{"compound": "TlVWO₆", "space_group": "Ima2", "method": "DFT (r2SCAN)", "V/N [A^3/atom]": 14.8}
{"compound": "CsMn2F6", "space_group": "Fd-3m", "method": "r2SCAN+U", "net spin moment [μB/atom]": 1.00}
{"compound": "Ta₂CoC MAX phase", "system": "spin polarization neglected", "method": "DFT (r2SCAN)", "V/N [A^3/atom]": 13.1}
{"compound": "K₃Cu₈Se₆", "space_group": "C2/m", "method": "DFT-PBE", "V/N [A^3/atom]": 20.9, "experimental value": "volume = 20.26 Å³/atom (150 K, diffraction)"}
{"compound": "CuBe₂AlSe₄", "space_group": "Pmn2₁", "method": "hybrid DFT (HSE06)", "calculated minimum direct energy gap [eV]": 3.44, "calculated density [g/cm³]": 4.54}
{"compound": "MgNiO₂", "space_group": "C2/m", "method": "DFT (r2SCAN)", "maximum on-site magnetic moment [μ_B]": 1.60, "μ_0M [T]": 0.21, "E(lowest non-FM order) − E(FM) [meV per magnetic atom]": -129.3}
{"compound": "Ni₂CoF₆", "space_group": "P4₂/mnm", "method": "DFT (r2SCAN)", "V/N [A^3/atom]": 11.2}
{"compound": "BaZnO2", "space_group": "P63/mmc", "method": "DFT (r2SCAN)", "enthalpy of formation [eV/atom]": -2.06}
{"compound": "LaMn₇O₁₂", "space_group": "C2/m", "method": "r2SCAN+U", "maximum on-site magnetic moment [μ_B]": 3.58, "μ_0M [T]": 1.55, "absolute value of the spin polarization at E_F [%]": 100, "E(lowest non-FM order) − E(FM) [meV per magnetic atom]": 17, "experimental value": "ordered moment = 3.86 μB (monoclinic quadruple perovskite I2/m, for Mn, 1.5 K, neutron powder diffraction), net moment = 0.2 μB/atom (a remanent moment, at a low temperature, by magnetisation measurements, on a polycrystal)"}
{"compound": "Cr₂S₂BrCl", "space_group": "Pmm2", "method": "r2SCAN+rVV10", "enthalpy of formation [eV/atom]": -1.18}
{"compound": "MgTiIrGa", "space_group": "F-43m", "system": "start: r²SCAN", "method": "G0W0 from r2SCAN", "lowest direct r2SCAN+G0W0 bandgap [eV]": 1.56, "r2SCAN-based G0W0 direct–fundamental gap difference [eV]": 0.06}
{"compound": "MnFeBr₄", "space_group": "P2₁2₁2", "method": "a study of an altermagnet's splitting in HSE06 (with r2SCAN+U+rVV10's k-mesh correction)", "remark": "from a coarse k-mesh", "average altermagnetic splitting ⟨ΔE⟩ from HSE06 [eV]": 0.067}
{"compound": "TlErS2", "space_group": "R-3m", "method": "DFT-PBE", "remark": "4f moments left out", "net spin moment [μB/atom]": 0.00}
{"compound": "EuPtCd2Ge", "space_group": "I4mm", "method": "DFT (r2SCAN)", "net spin moment [μB/atom]": 0.00}
{"compound": "cubic ZrO2", "space_group": "Fm-3m", "method": "hybrid DFT (HSE06)", "enthalpy of formation [eV/atom]": -3.54, "experimental value": "ZrO2 (phase not stated): formation enthalpy = -1080 kJ/mol (298 K)"}
{"compound": "Cs₃AuSn₄", "space_group": "P4̄m2", "method": "a learned potential", "energy difference E_alt − E_crystal for the most stable alternative structure found by a search (both relaxed solely with a machine-learning potential) [meV per atom]": -41}
{"compound": "SiIF₇", "space_group": "P1̄", "method": "r2SCAN+D4", "calculated density [g/cm³]": 3.22}
{"compound": "Ti3ZnGa2Al4", "space_group": "Cmmm", "method": "DFT (r2SCAN)", "V/N [A^3/atom]": 15.3}
{"compound": "Sr(OH)₂", "space_group": "Pnma", "method": "DFT (r2SCAN)", "electronic dielectric permittivity ε_el (r2SCAN meta-GGA)": 2.66}
{"compound": "Mn₂Pd₄InSb", "space_group": "P4/mmm", "method": "DFT (r2SCAN)", "enthalpy of formation [eV/atom]": -0.51}
{"compound": "SrCoAsF", "space_group": "P4/nmm", "method": "DFT (r2SCAN)", "V/N [A^3/atom]": 17.3}
{"compound": "Ga₅Al₇O₁₈", "space_group": "P1", "method": "DFT (r2SCAN)", "V/N [A^3/atom]": 9.0}
{"compound": "pentlandite-type Co₈PdS₈", "method": "DFT (r2SCAN)", "enthalpy of formation [eV/atom]": -0.43}
{"compound": "CsZn₄P₃", "space_group": "P4/mmm", "method": "DFT (r2SCAN)", "electronic dielectric permittivity ε_el (r2SCAN meta-GGA)": 8.66}
{"compound": "ZnGa₂SnAs₄", "space_group": "I4̄2m", "method": "DFT (r2SCAN)", "net spin moment [μB/atom]": 0.00}
{"compound": "Na₂CaC", "space_group": "Fm3̄m", "method": "r2SCAN+rVV10", "enthalpy of formation [eV/atom]": 0.99}
{"compound": "Sb2O5", "space_group": "C2/c", "method": "DFT (r2SCAN)", "bulk modulus B_0 [GPa]": 151}
{"compound": "LiF", "space_group": "P6₃/mmc", "method": "hybrid DFT (HSE06)", "enthalpy of formation [eV/atom]": -3.06, "experimental value": "LiF (Fm-3m): formation enthalpy = -147.45 kcal/mol (single crystal, 298.15 K)"}
{"compound": "antiperovskite Sr3PbO", "space_group": "Pm-3m", "method": "DFT-PBE", "V/N [A^3/atom]": 28.2, "experimental value": "volume = 27.32 Å³/atom (diffraction)"}
{"compound": "RbBiHf₂O₆", "space_group": "P4mm", "method": "HSEsol", "enthalpy of formation [eV/atom]": -2.74}
{"compound": "UNi₂B₂C", "space_group": "I4/mmm", "method": "DFT (r2SCAN)", "maximum on-site magnetic moment [μ_B]": 1.63, "μ_0M [T]": 0.00, "absolute value of the spin polarization at E_F [%]": 0.0, "E(lowest non-FM order) − E(FM) [meV per magnetic atom]": -72}
{"compound": "Pd3Pb2As", "space_group": "Cmc21", "method": "DFT (r2SCAN)", "net spin moment [μB/atom]": 0.00}